Calculated properties

Compound; Space group; Case; Theory; Result; experiment
MgHfO3 (magnesium hafnium oxide); Cmce, no. 64; -; PBE; average volume per atom 12 Å^3/atom; -
CuPt-ordered InGaSb2; R3m; -; PBE; wavenumber of the lowest-lying optical phonon at the Brillouin zone centre (negative if imaginary) 37.03 1/cm; -
ZnSnPSb; Pmm2, no. 25; -; PBE; "lattice parameter along the a axis 4.263 Å; b 4.277 Å; lattice constant c 6.045 Å; density ρ 5.074 g/cm³; average nearest-neighbor distance ⟨d_NN⟩ 2.531 Å"; -
HfSSe; C2/m, no. 12; under +1.5% shear between [010] and [001]; PBE+D3(BJ); wavenumber of the lowest-lying optical phonon at the Brillouin zone centre (negative if imaginary) 54.97 1/cm; -
AuSn8Sb; C222; -2.4% biaxial strain in the (001) plane; PET-OMAD-S (machine-learned potential); average volume per atom 26 Å^3/atom; -
orthorhombic tridymite (SiO2); C2221, no. 20; -; revPBE; average volume per atom 15 Å^3/atom; volume 15.08 Å³/atom (diffraction)
intermetallic Mo4IrPt3; Pmm2, no. 25; -; LDA; calculated electronic band gap 0.0 eV; -
Nb2Ti6Si7Ge; Pmmm, no. 47; under 4 GPa; optB88-vdW; mean density of states in a window of roughly ±0.4 eV centred on E_F 0.600 states/eV per atom; -
AuBiH4 (gold bismuth hydride); Cmmm, no. 65; -; LDA; average volume per atom 12 Å^3/atom; -
TiSnTaS6 (titanium tin tantalum sulfide); P3m1, no. 156; biaxially strained by +2% in the (0001) plane; LDA (VWN); mean density of states in a window of roughly ±0.2 eV centred on E_F 0.333 states/eV per atom; -
WMo3Se3S3Te2; Pm, no. 6; -; PBE+D3(BJ); calculated minimum vertical band gap 0.786 eV; -
K2PdO2 (potassium palladium oxide); Immm, no. 71; -; SCAN; average volume per atom 17 Å^3/atom; -
B3InN2As2; P3m1, no. 156; -; PBEsol; "density ρ 5.515 g/cm³; average nearest-neighbor distance ⟨d_NN⟩ 1.783 Å; lattice parameter along the a axis 3.229 Å; lattice constant c 10.84 Å; mean distance between the indium site and the 3 closest atoms 2.105 Å"; -
CaSrO4 (calcium strontium oxide); I422, no. 97; uniaxial strain ∥ [001]: +3%; optB86b-vdW; wavenumber of the lowest-lying optical phonon at the Brillouin zone centre (negative if imaginary) 160.6 1/cm; -
Co2SnO5; C2/c; -; PBE+U; largest on-site spin moment 2.990 μ_B; -
BN; P-6m2; -1.6% biaxial strain in the (0001) plane; GFN1-xTB (tight binding); "E_strained − E_unstrained 16.68 meV atom⁻¹; avg. in-plane stress (+ = tension) -18.74 GPa"; -